Computed values

[DFT-PBEsol] rhombohedral PtTe (space group R3m, rhombohedral) (remark: without LO-TO splitting): top optical phonon = 198 cm⁻¹ [observed: PtTe (R-3m): highest zone-centre phonon = 185.1 cm⁻¹ (film, Raman)]
[HISS] B2 PdCu, -1.5% equibiaxial strain in (111) (remark: without LO-TO splitting): top optical phonon = 227 cm⁻¹